DFT results

baddeleyite-type NbNO (space group P21/c) by SevenNet-l3i5 (machine-learned potential) → V/N 11 Å3/atom; vs measured: volume = 10.65 Å³/atom (diffraction)
orthorhombic platinum silicide (space group Pnma) by MACE-MPA-0 (machine-learned potential) → V/N 15 Å3/atom; vs measured: volume = 14.79 Å³/atom (diffraction)
TiMoGeSi3 (space group C2), (100) surface, 6.2 Å film by DFT (PBEsol) → E_vac − EF 4.4 eV
Sb4SSeTe4 (space group C2/m), isolated sheet, number of layers: 1 by PET-OMat-S+D3(BJ) (machine-learned potential) → energy of cleavage 0.4 J/m^2
ScInN2 (space group P4/mmm) by PET-MAD-S 1.6 (machine-learned potential) → V/N 12 Å3/atom
Ni4GeSi (space group Pmn21), (100) slab, 5.6 Å thick film by DFT (PBEsol) → density of electronic states g(E) within roughly 0.2 eV on either side of the Fermi level 0.637 states/eV per atom
Sc5InN6 (space group P2/m), substitutional O impurity at the N site (O(N)) (site 3 of 4), 1 out of 12 by DFT (PBE) → ΔE_sub -2.7 eV
Ga4P2AsSb (space group R3m), (11-20) surface, 4.1 Å film by DFT (r2SCAN) → γ_surf 0.5 J/m^2
anatase iridium dioxide (space group I41/amd), (110) slab, 6.8 Å thick film by DFT (LDA) → E_vac − EF 5.9 eV
Ru2PtNi (space group Cm), (010) surface, 6.6 Å film by DFT (PBE) → density of electronic states g(E) within roughly 0.2 eV on either side of the Fermi level 1.666 states/eV per atom
KNi2Se2 (space group I4/mmm), (100) slab, 7.7 Å thick film by WC → E_vac − EF 3.8 eV
cubic magnesium stannide, (111) slab, 3.9 Å thick film by optB88-vdW → ionization potential (IP) 3.2 eV